First-principles data

revPBE gives SrHI3O9 (space group P21/c) (remark: it relaxed far from the starting structure) a V/N of 17.6 Å³ per atom. SCAN predicts that Tl4PbTe3 (space group I4/mcm) has a V/N of 32.8 Å³ per atom. In the lab, it shows a volume of 31.96 Å³/atom (diffraction). vdW-DF3-opt2 predicts that HfAu₃ (space group Pmmn) has a V/N of 17.9 Å³ per atom. revTPSS gives K₃CdB₅O₁₀ (space group P2₁/c) (remark: it relaxed far from the starting structure) a V/N of 14.7 Å³ per atom. When it is measured, the volume is 13.75 Å³/atom (296 K, diffraction). RPBE gives Co₂MnSn (space group Fm-3m) a V/N of 13.8 Å³ per atom. Experiment gives it a volume of 13.57 Å³/atom (diffraction). PBE0 predicts that Gd₅Si₃ (space group P6₃/mcm) has a V/N of 25.6 Å³ per atom. In the lab, Gd5Si3 (P63/mcm) shows a volume of 25.19 Å³/atom (diffraction). MACE-MPA-0 (a learned potential that was trained on PBE), at its own relaxed structure and not DFT's predicts that fluorite TbO₂ (remark: in space group I4/mmm) has a V/N of 13.8 Å³ per atom. Experiment gives TbO2 (Fm-3m) a volume of 11.81 Å³/atom (diffraction). LAK gives α-GeTe (space group R3m) a V/N of 32.8 Å³ per atom. As measured, GeTe (Fm-3m) has a volume of 26.81 Å³/atom (diffraction). HSE06 gives ferroelectric LiTaO₃ a V/N of 10.5 Å³ per atom. In the lab, it shows a volume of 10.56 Å³/atom (diffraction). GGA-PBEsol predicts that anti-CdI2-type Ta₂C has a V/N of 13.6 Å³ per atom. In experiments on Ta2C (P-3m1), the volume is 13.77 Å³/atom (293 K, diffraction). PBE+U predicts that CrSb2 (space group Pnnm) has a V/N of 25.3 Å³ per atom. Measurements on it find a volume of 22.59 Å³/atom (diffraction). r2SCANh gives full-Heusler Ni₂HfSn (space group Fm-3m) a V/N of 15.0 Å³ per atom. Measurements on it find a volume of 15.19 Å³/atom (diffraction). optB88-vdW gives spinel-type K₂Hg(CN)₄ a V/N of 23.6 Å³ per atom. Measurements on it find a volume of 23.61 Å³/atom (diffraction). BLYP gives Cu3Au-type ScPt₃ a V/N of 17.0 Å³ per atom. Measurements on ScPt3 (Pm-3m) find a volume of 15.45 Å³/atom (diffraction). r²SCAN predicts that PtPb (space group P6₃/mmc) has a V/N of 22.3 Å³ per atom. When it is measured, the volume is 21.49 Å³/atom (diffraction). GGA-PBE predicts that Sn2Ta2O7 (space group Fd-3m) has a V/N of 14.0 Å³ per atom. Experimentally, it has a volume of 13.04 Å³/atom (diffraction). PET-OMat (a learned potential that was trained on PBE), at its own relaxed structure and not DFT's predicts that rock-salt LiCl has a V/N of 17.0 Å³ per atom. In the lab, LiCl (Fm-3m) shows a volume of 17.00 Å³/atom (diffraction). r²SCAN gives Ni3Ti-type TiPd₃ a V/N of 14.9 Å³ per atom. In the lab, TiPd3 (Pm-3m) shows a volume of 13.94 Å³/atom (diffraction). r²SCAN predicts that LaB₄ (space group P4/mbm) has a V/N of 11.2 Å³ per atom. Experimentally, it has a volume of 11.21 Å³/atom (diffraction). HSE06 gives double perovskite Ca₂AlTaO₆ a V/N of 11.1 Å³ per atom. r2SCAN0 gives portlandite Ca(OH)₂ a V/N of 10.7 Å³ per atom. In the lab, Ca(OH)2 (P-3m1) shows a volume of 10.96 Å³/atom (298 K, diffraction). RPBE gives C14 HfAl2 (space group P63/mmc) a V/N of 17.7 Å³ per atom. r2SCAN+D3 predicts that Pb₂VO₂(SeO₃)₂Cl (space group P2₁) has a V/N of 15.5 Å³ per atom. Experiment gives it a volume of 15.75 Å³/atom (293 K, diffraction). LAK gives TiCoSn (space group F-43m) a V/N of 18.7 Å³ per atom. When it is measured, the volume is 18.08 Å³/atom (diffraction). BEEF-vdW gives SmPd2Al3 (space group P6/mmm) a V/N of 18.3 Å³ per atom. In experiments on it, the volume is 17.76 Å³/atom (diffraction). r2SCANh predicts that melilite-type Ca₂ZnSi₂O₇ has a V/N of 12.6 Å³ per atom. In the lab, it shows a volume of 12.80 Å³/atom (diffraction). BLYP predicts that YSi₂ (space group P6/mmm) has a V/N of 20.4 Å³ per atom. In experiments on it, the volume is 17.53 Å³/atom (diffraction). OFR2 gives Ti₅Ge₃ (space group P6₃/mcm) a V/N of 15.8 Å³ per atom. In the lab, it shows a volume of 16.06 Å³/atom (diffraction). B3LYP gives YAB (YAl₃(BO₃)₄) (space group R32) a V/N of 9.2 Å³ per atom. As measured, YAl3(BO3)4 (R32) has a volume of 9.03 Å³/atom (diffraction). BLYP gives HoNiSb (space group F-43m) a V/N of 22.3 Å³ per atom. Measurements on it find a volume of 20.74 Å³/atom (diffraction). vdW-DF3-opt2 predicts that tetragonal PbTiO3 (space group P4mm) has a V/N of 12.8 Å³ per atom. Measurements on it find a volume of 12.67 Å³/atom (158 K, diffraction). r2SCAN+D4 gives NiSO₄ (space group Cmcm) a V/N of 10.5 Å³ per atom. Measurements on NiSO4 (Cmcm) find a volume of 10.68 Å³/atom (diffraction).